First-principles data

Task: estimate the GGA-PBEsol result for GeSiCSn [P3m1, #156] (-1% equibiaxial strain in (0001)).
Answer: N(E) within ~0.2 eV of E$_{F}$ 0.076 states/eV per atom, E$_{strain}$ 2.942 meV/atom and average of the two in-plane principal stresses (tension taken as positive) -2.514 GPa

Q: What does GGA-PBE give for PdPt$_{2}$Ni [Pmmm, #47]?
A: The calculated band-gap energy is 0.0 eV.

Q: What does PBE+D3(BJ) give for Ga2SeS [P-6m2]?
A: The ΔE$_{f}$ is -0.6 eV atom⁻¹.

Task: estimate the GGA-PBEsol result for NbSnO$_{4}$ [Cmmm, #65] (at p = 6 GPa).
Answer: unit cell dimension a 6.728 Å, b-axis lattice constant 6.838 Å, c 3.070 Å, ρ 6.482 g/cm^3, mean NN distance 2.014 Å and minimum first-shell distance around Nb 1.979 Å

Q: What does MACE-MPA-0 (machine-learned potential) give for NiAs-type PtSn (+2% [1$\bar{1}$00] uniaxial strain)?
A: The atomic volume is 21 A^3/atom.
When unstrained PtSn (P63/mmc) is measured, the volume is 19.91 Å³/atom (diffraction).

Q: What does GGA-PBEsol give for a sheet of HfZrSe2Te2?
A: The workfunction is 4.9 eV.

Task: estimate the GGA-PBEsol result for In$_{2}$AlAs$_{2}$Sb [P3m1, #156] (biaxially strained by -2.4% in the (0001) plane, cell otherwise fixed).
Answer: mean NN distance 2.549 Å, minimum first-shell distance around Sb 2.703 Å and longest center-to-vertex distance in the Sb coordination polyhedron 2.769 Å

Q: What does PBE+D3(BJ) give for AlTiO3 [P3m1] (remark: doubtful)?
A: The N(E) within ~0.2 eV of E$_{F}$ is 0.220 states/eV per atom and the spin polarisation of the electronic states near the Fermi level is 91.19 %.